First-principles data

Crystal; Symmetry; System; Method; Result; measured
WC-type HfS; P-6m2; -; PET-MAD-S 1.6 (machine-learned potential); "elastic stiffness c44 140.0 GPa; Hill-averaged Poisson ratio 0.211; polycrystalline longitudinal sound velocity 5.304 km s⁻¹; isotropic aggregate V_S 3.210 km s⁻¹; Debye temperature from elastic constants 410.3 K"; -
SnSi7; Cm; in the unit cell of Si7Ge; vdW-DF2; theoretical E_g (direct) 0.538 eV; -
Ga3AsP2O12; C2; +0.8% biaxial strain parallel to (001); LDA; theoretical E_g (direct) 3.766 eV; -
hcp zirconium; -; -; PBE+SOC; "average DOS within approximately ±0.2 eV of the Fermi level 1.026 states/eV per atom; ⟨v_F⟩ 3.230 10⁵ m/s"; -
Zr2FeCu3; R-3m; in the unit cell of Zr2FePt3; PBEsol; "average nearest-neighbour interatomic distance 2.674 Å; mean distance between the copper site and the 12 closest atoms 2.800 Å"; -
SrPbTi2O6; P4/mmm; +1.5% biaxial strain in (001), no Poisson relaxation; PET-MAD-S 1.6 (machine-learned potential); "energy difference ΔE with respect to the unstrained lattice 6.904 meV/atom; mean in-plane stress (negative in compression) 5.900 GPa"; -
antifluorite magnesium plumbide; -; -; SevenNet-0 (machine-learned potential); mean atomic volume 28 Å³/atom; volume 26.38 Å³/atom (293 K, diffraction)
Al4TeSe2S; P3m1; [1-100], [0001] shear strain component = +2.25%; PBE+D3(BJ); theoretical VBM–CBM gap 0.6 eV; -